VSe2 [P-3m1, No. 164]; DFT-PBE; electronic density of states near the Fermi level (within about 0.2 eV): 0.551 states/eV per atom; spin polarization ratio near the Fermi energy: -1.46 %; largest atomic spin magnetic moment: 0.753 Bohr magnetons
ZrGe3O8 [C222, No. 21], +0.5% (001) biaxial strain; PET-OMat-S (machine-learned potential); E_strained − E_unstrained: 0.389 meV per atom; average in-plane stress (σxx + σyy)/2 (tensile > 0): 1.070 GPa
Ta2NbN3 [P3]; MACE-MPA-0 (machine-learned potential); volume per atom: 11 Å^3/atom
YNbO4 [I-4m2, No. 119], +2.4% (100) biaxial strain; DFT-PBEsol; E_strained − E_unstrained: 14.08 meV per atom; average in-plane stress (σxx + σyy)/2 (tensile > 0): 6.404 GPa
Ca2P [R-3m, No. 166], -1.5% (0001) biaxial strain; DFT (LDA); volume per atom: 32 Å^3/atom
Cs3As [Fm-3m, No. 225], at p = 2 GPa; DFT-PBE; birefringence (ne − no): 0.000
RhCo [P-3m1, No. 164], +0.5% uniaxial strain parallel to [11-20]; DFT-PBE; volume per atom: 13 Å^3/atom
GeSSe, isolated sheet; DFT-PBEsol (remark: doubtful); E_vac − E_VBM: 5.6 eV
ordered Ga0.25Al0.75N [Cm, No. 8], -1% (001) biaxial strain; PBE+D3; volume per atom: 11 Å^3/atom
tetragonal perovskite PbTiO3, -0.8% uniaxial strain parallel to [110]; DFT-r2SCAN (remark: without LO-TO splitting); highest optical phonon frequency at Γ: 726 cm⁻¹ [measured: unstrained PbTiO3 (tetragonal perovskite, P4mm): highest zone-centre phonon = 626.8 cm⁻¹ (ceramic, 300 K, unpolarised Raman)]
BN [P63/mmc, No. 194]; DFT-PBE (remark: doubtful: it includes the strain energy of another functional's geometry); enthalpy of formation: -1.3 eV/atom [measured: formation enthalpy = -254.4 kJ/mol (hexagonal, 298 K)]
δ-MoN [P63mc, No. 186]; DFT-r2SCAN; electronic density of states near the Fermi level (within about 0.4 eV): 0.365 states/eV per atom; total energy with respect to the WC structure type: -106.2 meV per atom